Calculated properties

formula & symmetry & system & functional & mean atomic volume [Å³/atom] & measured \\
\hline
ordered AlP$_{0.2}$Sb$_{0.8}$ & R3m & at 1.5 GPa & PBEsol & 27 & - \\
TaPd2 & I4/mmm & - & HSE06 & 16 & TaPd2 (Immm): volume 15.36 Å³/atom (diffraction) \\
O$_2$SrV & C2/m & - & vdW-DF-C09 & 12 & - \\
Hf$_2$MoN & Immm & - & SevenNet-l3i5 (machine-learned potential) & 16 & - \\
GdNi4Sn & Cmmm & - & PET-OMat-S (machine-learned potential) & 15 & - \\
CuIrNbRu & Pmmm & - & HSE06 & 14 & - \\
C$_2$Y & Fmmm & - & PBEsol & 13 & C2Y (I4/mmm): volume 13.95 Å³/atom (diffraction) \\
C$_2$Mg & P4$_2$/mnm & -0.8% biaxial strain in the (110) plane & r2SCAN & 13 & - \\
Pb$_3$Se$_4$Sn & R$\bar{3}$m & - & CHGNet 0.3.0 (machine-learned potential) & 29 & - \\
Br$_2$CsFSn & P2$_1$/m & at 1.5 GPa & MACE-MPA-0 (machine-learned potential) & 31 & - \\
CsH$_2$I & Pmmn & +1.6% biaxial strain in the (001) plane & LDA & 28 & - \\
Hf$_2$O$_8$SnTi & Cmm2 & - & HSE06 & 12 & - \\
Cu$_2$Mg$_2$P$_4$Sr$_3$ & P$\bar{3}$m1 & - & r2SCAN & 22 & - \\
ordered Ga$_{0.25}$Al$_{0.75}$Sb$_{0.75}$As$_{0.25}$ & Pmm2 & - & SevenNet-l3i5 (machine-learned potential) & 29 & - \\
scheelite O$_4$SrW & - & - & HSE06 & 15 & - \\
Ni$_5$Ta & P$\bar{6}$2m & -1.5% uniaxial strain along [0001] & optB86b-vdW & 12 & - \\